formula  symmetry  system  functional  result  measured
CsBa2Ta3O10  P4/mmm, No. 123  -  DFT-HSE06  theoretical minimum direct band gap 3.86 eV; theoretical band gap with SOC 3.50 eV; ρ 7.36 g/cm^3; formation energy with respect to competing phases -4 meV per atom  -
Tl2CaF4  Pbam  -  DFT-r2SCAN  ρ 6.51 g/cm^3; formation energy with respect to competing phases 51 meV per atom; atomization energy per atom 4.24 eV/atom  -
Tl3La2Br15  R32, No. 155  -  DFT-r2SCAN  theoretical minimum direct band gap 2.18 eV  -
NaRhS2  P-3m1, No. 164  -  r²SCAN+rVV10  formation energy -0.96 eV/atom  -
CoPt3Sn2Se12  P2/m, No. 10  -  r²SCAN+rVV10  ρ 7.64 g/cm^3; formation energy with respect to competing phases 29 meV per atom; atomization energy per atom 3.90 eV/atom; electronic density of states at the Fermi level N(E_F) 0.22 per eV per atom  -
HgSi2H6  Pnnm  -  r²SCAN+D4  ρ 3.41 g/cm^3; formation energy with respect to competing phases 64 meV per atom  -
Zr2Be3Si  P-6m2, No. 187  -  DFT-r2SCAN  average volume per atom 14.0 Å³/atom  -
VReF6  P4/m  -  r²SCAN+U  formation energy -2.54 eV/atom  -
Cs2Ac3SbPo4  R-3m, No. 166  -  r²SCAN+rVV10  ρ 6.87 g/cm^3; formation energy with respect to competing phases 5 meV per atom; atomization energy per atom 4.08 eV/atom  -
CuVF6  P-1, No. 2  -  r²SCAN+U  max. atomic moment 0.77 μB; saturation magnetization 0.00 T; min(E_non-FM) − E_FM -28 meV per magnetic atom  -
CsNaSe  P4/nmm  -  DFT-r2SCAN  shear modulus 9.8 GPa; E-modulus 25 GPa  -
LiAgCu2Se2  P4/nmm, No. 129  -  DFT-PBEsol  theoretical energy band gap 0.00 eV  -
β-HgI2  -  -  r²SCAN+D4  formation energy -0.35 eV/atom  formation enthalpy = -102.9 kJ/mol (yellow, 298 K)
RbPF6  C2/c, No. 15  -  DFT-PBE  formation energy -2.79 eV/atom  -
Lu2BeZrO6  Cmc21  -  DFT-HSE06  theoretical minimum direct band gap 5.75 eV; ρ 8.01 g/cm^3; formation energy with respect to competing phases 53 meV per atom  -
AgAuF4  P4/mbm, No. 127  -  rev-vdW-DF2  net magnetization 0.00 Bohr magnetons per atom  -
Mg2InCr3S8  R-3m, No. 166  -  DFT-r2SCAN  formation energy -1.18 eV/atom  -
BaGa2GeS6  P1, No. 1  -  DFT-HSE06  theoretical energy band gap 3.85 eV  BaGa2GeS6 (alloy, R3): band gap = 3.23 eV
C14 ZrAl2  P63/mmc, No. 194  -  DFT-r2SCAN  ρ 4.57 g/cm^3; formation energy with respect to competing phases -55 meV per atom; atomization energy per atom 4.90 eV/atom; electronic density of states at the Fermi level N(E_F) 0.30 per eV per atom  density = 4.56 g/cm³ (C14, MgZn2 type Laves phase, calculated from X-ray cell)
MgPdF6  R-3, No. 148  -  DFT-PBE  bulk modulus 30 GPa  -
tetragonal Ba2YTaO6  -  -  DFT-r2SCAN  net magnetization 0.00 Bohr magnetons per atom  -
Sc2Ni3Si4  Cmce, No. 64  -  DFT-PBE  formation energy -0.77 eV/atom  -
Be4Si2O7Cl2  Cmc21  -  DFT-HSE06  theoretical minimum direct band gap 7.06 eV; ρ 2.64 g/cm^3; formation energy with respect to competing phases 10 meV per atom  -
AlGeTe  R-3m  -  r²SCAN+rVV10  ρ 4.47 g/cm^3; atomization energy per atom 3.77 eV/atom  -
FeSeI  I212121, No. 24  -  DFT-r2SCAN  max. atomic moment 3.41 μB; saturation magnetization 0.00 T; min(E_non-FM) − E_FM -457.3 meV per magnetic atom  -
MnInCl3  Pm-3m, No. 221  -  r²SCAN+U+rVV10  net magnetization 0.00 Bohr magnetons per atom  -
Li2(IO3)2(O2)  P1, No. 1  -  DFT-HSE06  theoretical minimum direct band gap 3.71 eV  -
TiSnO3  R-3  -  r²SCAN+U  formation energy -2.56 eV/atom  -
SiNF  P3m1, No. 156  -  r²SCAN+rVV10  shear modulus 50.2 GPa; E-modulus 126 GPa  -
CoMnPN3  Cc  element: Co  r²SCAN+U+V  average linear-response Hubbard U (r2SCAN) 6.78 eV; average intersite interaction V with the ligands from r2SCAN linear-response theory 0.85 eV  -
NOI  C2/m, No. 12  -  r²SCAN+D4  formation energy 0.19 eV/atom  -
TiCoB  P-62m  -  DFT-PBEsol  net magnetization 0.00 Bohr magnetons per atom  -